1. tetragonal bismuth oxyiodide: PBE+D3 heat of formation -1.02 eV/atom
2. ε-tellurium tetraiodide, on the r2SCAN+rVV10 structure: PBEsol-1/2 calculated minimum direct band gap 2.20 eV
3. iron chromite (space group Fd-3m): DFT (PBEsol) m_spin(Fe) 3.02 μB, m_spin(Cr) 2.27 μB
4. orthorhombic cesium lead bromide: PBE0 bulk modulus K 18 GPa; vs experiment: bulk modulus = 15.5 GPa
5. pyrite-type NiSe2 (space group Pa-3): rev-vdW-DF2 longitudinal wave velocity vl 4.74 km s⁻¹, transverse acoustic velocity 2.49 km s⁻¹, Debye temperature TD 321 K; vs experiment: Debye temperature = 297 K (calorimetric, near 0 K, from T^3 law)
6. Cu2ZnSiS4 (space group Pmn21): PBE0 calculated minimum direct band gap 3.35 eV; vs experiment: smallest direct gap = 3.39 eV (wurtz-stannite, single crystal, E perpendicular to c, extrapolated to 0 K, piezoreflectance)
7. Na6Si3OS8 (space group P2_1/c): RPBE volume 24.4 Å^3/atom
8. chalcopyrite copper gallium sulfide (space group I-42d): r²SCANh a-axis lattice constant 5.324 angstrom, length of lattice vector c 10.495 angstrom; vs experiment: a = 5.35, c = 10.46 Å (chalcopyrite, 298 K)
9. lithium hydride (space group Fm-3m): r²SCANh Debye temperature TD 1197 K; vs experiment: Debye temperature = 1083 K (300 K, from elastic constants, from ultrasonic elastic constants)
10. beryllium (space group P6_3/mmc): vdW-DF3-opt2 a-axis lattice constant 2.257 angstrom, length of lattice vector c 3.546 angstrom; vs experiment: a = 2.286, c = 3.584 Å (hcp)
11. galena (lead sulfide) (space group Fm-3m): RPBE elastic tensor component C33 109 GPa, elastic tensor component C44 20.1 GPa, elastic tensor component C66 20.1 GPa; vs experiment: C44 = 24.8 GPa (cubic)
12. 1T-iron(II) iodide: RPBE a-axis lattice constant 4.143 angstrom, length of lattice vector c 8.601 angstrom; vs experiment: a = 4.05 Å (CdI2 type)
13. perovskite potassium magnesium fluoride (space group Pm-3m): HSEsol heat of formation -3.45 eV/atom
14. EuZn2P2 (europium zinc phosphide) (space group P-3m1): DFT (PBEsol) m_spin(Eu) 6.68 μB
15. red bronze KMo3O9 (space group C2/m), on the r2SCAN structure: G₀W₀@HSE06 calculated bandgap 1.55 eV
16. bcc iron (space group Im-3m): HSEsol volume 11.9 Å^3/atom; vs experiment: volume = 11.76 Å³/atom (298 K, diffraction)
17. Heusler Ni2TiGa (space group Fm-3m): PET-OMATPES (a learned potential that was trained on r²SCAN), at its own relaxed structure and not DFT's heat of formation -0.55 eV/atom; vs experiment: formation enthalpy = -0.4405 eV/atom (298 K, direct reaction calorimetry)
18. lawrencite (ferrous chloride): RPBE heat of formation -0.72 eV/atom; vs experiment: formation enthalpy = -341.79 kJ/mol (298.15 K)
19. GdIr2 (space group Fd-3m): r²SCAN+D3 volume 17.8 Å^3/atom; vs experiment: volume = 17.93 Å³/atom (diffraction)
20. tetragonal silver gallium sulfide: OFR2 longitudinal wave velocity vl 4.55 km s⁻¹, transverse acoustic velocity 1.99 km s⁻¹, Debye temperature TD 239 K; vs experiment: Debye temperature = 255 K (T -> 0 K)
21. lutetium nickel borocarbide (space group I4/mmm): vdW-DF2 volume 11.2 Å^3/atom
22. Y2Fe14B (yttrium iron boride) (space group P4_2/mnm): HSE06 hybrid DFT m_spin(Y) 0.51 μB, m_spin(Fe) 3.17 μB, m_spin(B) 0.33 μB; vs experiment: ordered moment = 2.8 μB (for Fe, 4.2 K, 8j1 site, neutron diffraction)
23. L21 Fe2VSn: r2SCAN meta-GGA heat of formation 0.05 eV/atom
24. mullite-type PbAlO(BO3): r²SCAN+D4 volume 11.4 Å^3/atom; vs experiment: volume = 11.33 Å³/atom (diffraction)